SCAN gives Fe5Sn (P-3m1) a total magnetic moment per atom of 2.16 Bohr magnetons per atom.
r2SCAN gives AlMn₂Zn (No. 123) a total magnetic moment per atom of 1.54 Bohr magnetons per atom.
r2SCAN predicts that TiVO4 (I41md) has a total magnetic moment per atom of 0.17 Bohr magnetons per atom.
HSE06 gives Cs2LiTiCl6 (P-3m1) a total magnetic moment per atom of 0.10 Bohr magnetons per atom.
PBEsol gives manganese metagermanate (MnGeO₃) (No. 15) (spins ferromagnetic) a total magnetic moment per atom of 1.00 Bohr magnetons per atom.
LDA predicts that Fe₃Sn (No. 194) has a total magnetic moment per atom of 1.57 Bohr magnetons per atom. When Fe3Sn (P63/mmc) is measured, the saturation moment per atom is 1.7 μB (single crystal, 2 K, SQUID magnetometry).
r2SCAN predicts that Fe₁₂Ga₂GeSi (No. 139) (spins ferromagnetic) has a total magnetic moment per atom of 1.74 Bohr magnetons per atom.
SCAN+rVV10 gives Fe₅Ni₃ (No. 139) a total magnetic moment per atom of 2.11 Bohr magnetons per atom. Experimentally, Fe0.625Ni0.375 (alloy) has a saturation moment per atom of 1.914 μB (2 K, mean moment, mainly fcc).
HSE06 gives CoRh₇ (No. 139) a total magnetic moment per atom of 0.00 Bohr magnetons per atom.
r²SCAN+rVV10 gives Cl₆Na₂Os (No. 148) (-1.5% biaxial strain in the (0001) plane, other dimensions held) a total magnetic moment per atom of 0.22 Bohr magnetons per atom.
r²SCAN-L gives Co₃Ni (No. 187) (-0.5% biaxial strain in the (0001) plane) a total magnetic moment per atom of 1.43 Bohr magnetons per atom.
optB86b-vdW+SOC predicts that V6Pt7 (R-3m) has a total magnetic moment per atom of 0.27 Bohr magnetons per atom.
r2SCAN gives F₆TiY (No. 225) (+0.5% biaxial strain in the (110) plane) a total magnetic moment per atom of 0.12 Bohr magnetons per atom.
PBEsol+SOC gives Ni₄Pt (No. 87) a total magnetic moment per atom of 0.55 Bohr magnetons per atom.
PBEsol predicts that MoTa3Co7Cu (P3m1) has a total magnetic moment per atom of 0.25 Bohr magnetons per atom.
HSE06 predicts that TiMnO4 (P21/c) (-2% biaxial strain in the (001) plane) has a total magnetic moment per atom of 0.00 Bohr magnetons per atom.